First-principles data

Q: What does PBEsol give for cubic cesium cadmium chloride (No. 221) (+3% biaxial strain in the (001) plane)?
A: The theoretical energy band gap is 1.53 eV.
In experiments on unstrained CsCdCl3 (P63/mmc), the optical gap is 4.75 eV (optical absorption).

Task: estimate the PBEsol result for FeAsO4 (Cmcm).
Answer: DOS near E_F (about ±0.4 eV) 0.323 states/eV per atom, spin polarization near the Fermi level -4.55 % and maximum site-projected spin moment 3.811 μB
When FeAsO4 (P21/c) is measured, the ordered moment is 4.01 μB (for Fe, 4.2 K, time-of-flight neutron powder diffraction).